r2SCAN+rVV10 run on orthorhombic AlOCl in Pmmn, orthorhombic finished: self-trapped hole (STH) binding energy = 0.77 eV, depth of the in-gap state of the self-trapped hole = 2.43 eV
r2SCAN+rVV10 run on Ca2MgH2O2 in I4/mmm finished: density = 2.58 g cm⁻³, energy relative to the most stable decomposition products = 195 meV per atom, atomization energy per atom = 4.28 eV per atom
r2SCAN+rVV10 run on cubic LuPt in Pm-3m, cubic finished: atomic volume = 19.4 Å³ per atom
HSE06 (33% exact exchange in cubic BN) defect energies in mass action run on BP incorporating 40% BAs and 10^16.8 germanium atoms per cm³, grown at 850 °C with anion share 0 under a hydrogen pressure of 10^−3 bar and subsequently heat-treated at 575 °C finished: log10 of the hole concentration in cm⁻³ = 16.70, solid solubility as log10(atoms/cm³) = 17.35, supersaturation (μ − μ_sat) = -0.197 eV
r2SCAN run on Tm5Pd2Tl in Cmcm finished: ΔE_f = -0.58 eV per atom
r2SCAN run on tetragonal LiSc4Ru3 in P4/mmm, tetragonal finished: atomic volume = 18.1 Å³ per atom
r2SCAN+U run on delafossite CuFeO2 in R-3m, rhombohedral finished: ΔE_f = -1.26 eV per atom; vs expt.: formation enthalpy = -127.3 kcal/mol (single crystal, 298 K)
r2SCAN run on trigonal ordered Rb0.25Li0.75NbO2 in P-3m1, trigonal finished: ΔE_f = -2.48 eV per atom
r2SCAN run on AcGaGe in P-6m2, (11-22) surface finished: electron work function = 3.30 eV
Our DFT code (r2SCAN) run on hexagonal 4H-SiC with Al at a doping level of 10^20.15 cm⁻³ (growth conditions: 2200 °C, anion share 1) finished: log10 of the hole concentration in cm⁻³ = 19.66, acceptor ionisation energy = 0.160 eV, supersaturation (μ − μ_sat) = -0.535 eV
PBE run on cubic ZrHg3 in Pm-3m, cubic, (100) surface plane finished: surface formation energy = 0.83 J m-2
r2SCAN run on tetragonal SrHBr in P4/nmm, tetragonal finished: calculated E_g = 4.27 eV
r2SCAN run on Mo3Re2Os2C4 in R3m finished: total magnetic moment per atom = 0.00 μB/atom
Our DFT code (r2SCAN) run on 2:1 CN:I mixed monolayer on the silicon face of cubic (3C) SiC(111) strained by −1% finished: ionization energy = 8.71 eV, E_vac − E_CBM = 7.07 eV
PBE run on Ni3Be in Pm-3m, no spin finished: density = 7.62 g cm⁻³, atomization energy per atom = 4.65 eV per atom, density of states at the Fermi level = 1.66 per eV per atom
PBE run on rhombohedral Cs2Cu5Au12 in R-3m, rhombohedral finished: calculated E_g = 0.00 eV
r2SCAN run on hexagonal TmPtAs in P6_3/mmc, hexagonal finished: ΔE_f = -1.35 eV per atom
r2SCAN run on tetragonal LiZn2GaO4 in I-42m, tetragonal finished: density = 5.00 g cm⁻³, energy relative to the most stable decomposition products = 13 meV per atom, atomization energy per atom = 4.25 eV per atom
Our DFT code (PBEsol) run on Ge: germanium with 2 O added and 1 Ge removed, in charge state −2, structure 1ddaf1 finished: energy relative to the starting structure = -0.01 eV
VASP (PBE, half hole) run on F–Si–O–Si(CH2)(O)–NH2 surface dimer (ε = +0.5%) finished: N 1s core-level shift = 0.78 eV, left-atom Si 2p BE shift = 2.09 eV
r2SCAN+D4 run on orthorhombic TiNF in Pmmn, orthorhombic finished: density = 3.90 g cm⁻³
DD-RSH-CAM run on orthorhombic Li2MgCl4 in Cmmm, orthorhombic finished: calculated E_g = 9.34 eV
r2SCAN run on Heusler Ni2TiGa in Fm-3m, (110) surface, no spin finished: electron work function = 4.35 eV
PBEsol Born-Oppenheimer dynamics run on Ga knocked out of Si at +1.5% strain finished: threshold displacement energy (TDE) = 7.70 eV
PBEsol run on Ca on 1-plane Si on GaP(110) finished: log10 of the gap-state density at midgap = 13.73 per eV and cm², interface separation work (W_sep) = 2.58 J m-2
r2SCAN run on trigonal RbSc(HPO3)2 in P-3m1, trigonal finished: calculated E_g = 4.98 eV
PBE run on ThMg2 in Fd-3m finished: atomic volume = 26.1 Å³ per atom; vs expt.: volume = 26.23 Å³/atom (diffraction)
r2SCAN run on hexagonal KCuSe in P6_3/mmc, hexagonal finished: total magnetic moment per atom = 0.00 μB/atom
r2SCAN+rVV10 run on NbRh in P4/mmm, (110) surface finished: surface formation energy = 2.95 J m-2
r2SCAN+rVV10 run on rhombohedral RbNa2Ag3Sb2 in R-3m, rhombohedral finished: atomic volume = 27.3 Å³ per atom
r2SCAN run on orthorhombic RbOH in Pnma, orthorhombic finished: ΔE_f = -1.38 eV per atom; vs expt.: RbOH (P21/m): formation enthalpy = -418.2 kJ/mol, or -1.445 eV/atom (298.15 K)
r2SCAN run on CaSc2O4 in Pnma finished: density = 3.92 g cm⁻³, energy relative to the most stable decomposition products = -17 meV per atom, atomization energy per atom = 6.76 eV per atom; vs expt.: density = 3.89 g/cm³